Calculated properties

CuGaSe2 (CGSe) [I4_1/amd]; PBEsol; average DOS within approximately ±0.2 eV of the Fermi level: 0.402 states/eV per atom; energy relative to the I-42d phase: 190.3 meV per atom
GaBNSb [Pmm2], at 1.5 GPa; SCAN; average DOS within approximately ±0.2 eV of the Fermi level: 0.213 states/eV per atom
PdPtMn2 [F-43m]; PBEsol (remark: not the ground state); average DOS within approximately ±0.2 eV of the Fermi level: 1.171 states/eV per atom; avg. Fermi velocity v_F: 2.912 10⁵ m/s; near-E_F spin polarization: -11.77 %; largest on-site spin moment: 3.480 μ_B; vs measured: PdPtMn2 (L1_0 (CuAu-I type), Pt/Pd disordered, P4/mmm): ordered moment = 4.093 μB (for Mn, 296 K, neutron powder diffraction)
Mn3RhN (manganese rhodium nitride) [Pm-3m], (001) plane strained biaxially by +2.4%; PBEsol (remark: doubtful); average DOS within approximately ±0.2 eV of the Fermi level: 1.363 states/eV per atom; ΔE vs. the undeformed cell: 23.44 meV per atom; mean in-plane stress σ_∥ (positive = tensile): 14.82 GPa
SrAlGe (strontium aluminum germanide) [P-6m2]; PBEsol; average DOS within approximately ±0.2 eV of the Fermi level: 0.408 states/eV per atom; avg. Fermi velocity v_F: 5.994 10⁵ m/s
BeCo3O4 (beryllium cobalt oxide) [P3m1], constrained to the BeMg3O4 lattice; LDA; average DOS within approximately ±0.2 eV of the Fermi level: 1.124 states/eV per atom; near-E_F spin polarization: -64.74 %; largest on-site spin moment: 2.455 μ_B
NaCu2 [Fd-3m], on the lattice of NaPt2; PBEsol; average DOS within approximately ±0.2 eV of the Fermi level: 0.314 states/eV per atom; Voigt–Reuss–Hill shear modulus: 24.22 GPa; Young's modulus (Voigt–Reuss–Hill average): 57.99 GPa; C11: 61.19 GPa; C12: 17.31 GPa; C44: 25.87 GPa
Ru-Rh-Ni compound RuRhNi [I4mm]; LDA; average DOS within approximately ±0.2 eV of the Fermi level: 1.345 states/eV per atom; avg. Fermi velocity v_F: 3.464 10⁵ m/s
SnGeC [Imm2]; r2SCAN; average DOS within approximately ±0.2 eV of the Fermi level: 0.304 states/eV per atom
FeAl (iron monoaluminide) [Pm-3m], uniaxial strain ε = -2% along [001]; PBEsol; average DOS within approximately ±0.2 eV of the Fermi level: 1.069 states/eV per atom; avg. Fermi velocity v_F: 3.186 10⁵ m/s; near-E_F spin polarization: -72.45 %; largest on-site spin moment: 0.731 μ_B; ΔE vs. the undeformed cell: 2.972 meV per atom; σ (uniaxial, tension positive): -3.902 GPa; vs measured: unstrained FeAl (Pm-3m): ordered moment = 0 μB (for Fe)
Hf2Pd [I4/mmm]; LDA; average DOS within approximately ±0.2 eV of the Fermi level: 0.645 states/eV per atom; avg. Fermi velocity v_F: 4.561 10⁵ m/s
Ta-Al compound Ta3Al5 [Pmmm], (001) plane strained biaxially by +2%; PBEsol; average DOS within approximately ±0.2 eV of the Fermi level: 0.559 states/eV per atom
MoAs [P63/mmc], on the lattice of MoP; LDA; average DOS within approximately ±0.2 eV of the Fermi level: 0.423 states/eV per atom
Mn3Co2O5 [R-3m]; PBE; average DOS within approximately ±0.2 eV of the Fermi level: 0.969 states/eV per atom; near-E_F spin polarization: -26.58 %; largest on-site spin moment: 3.885 μ_B
Mn-Fe-Pd compound MnFePd2 [Pmmm]; PBE (remark: not the ground state); average DOS within approximately ±0.2 eV of the Fermi level: 0.825 states/eV per atom; avg. Fermi velocity v_F: 3.475 10⁵ m/s; near-E_F spin polarization: -64.82 %; largest on-site spin moment: 3.795 μ_B
TaNbAsP [Cm], -2.25% biaxial strain in the (010) plane; PBE; average DOS within approximately ±0.2 eV of the Fermi level: 0.152 states/eV per atom; ΔE vs. the undeformed cell: 14.59 meV per atom; mean in-plane stress σ_∥ (positive = tensile): -6.229 GPa
ordered PdNiGe0.5Si1.5 [Pm], +1.5% equibiaxial strain in (010), other strain components zero; PBEsol; average DOS within approximately ±0.2 eV of the Fermi level: 0.275 states/eV per atom; ΔE vs. the undeformed cell: 6.670 meV per atom; mean in-plane stress σ_∥ (positive = tensile): 4.972 GPa
HfTa2Nb2C5 [R3m]; SCAN; average DOS within approximately ±0.2 eV of the Fermi level: 0.272 states/eV per atom
TaTiS2Se2 [C2/m], -0.75% biaxial strain in the (100) plane; PBE+D3(BJ); average DOS within approximately ±0.2 eV of the Fermi level: 0.412 states/eV per atom; ΔE vs. the undeformed cell: 1.354 meV per atom; mean in-plane stress σ_∥ (positive = tensile): -1.349 GPa
Li-Hg compound LiHg2 [P6/mmm]; rVV10; average DOS within approximately ±0.2 eV of the Fermi level: 0.336 states/eV per atom
V3Pt [Pm-3n], on the lattice of V3Co; PBEsol; average DOS within approximately ±0.2 eV of the Fermi level: 1.228 states/eV per atom
SrMgTa2N4 (strontium magnesium tantalum nitride) [I-4m2]; PBE; average DOS within approximately ±0.2 eV of the Fermi level: 0.350 states/eV per atom
Co4GaGe3 (cobalt gallium germanide) [R3]; PBEsol; average DOS within approximately ±0.2 eV of the Fermi level: 0.738 states/eV per atom; near-E_F spin polarization: -47.21 %; largest on-site spin moment: 0.263 μ_B
Mo-Ir compound Mo2Ir [Fm-3m], constrained to the Mo2Co lattice; WC; average DOS within approximately ±0.2 eV of the Fermi level: 0.773 states/eV per atom; avg. Fermi velocity v_F: 4.730 10⁵ m/s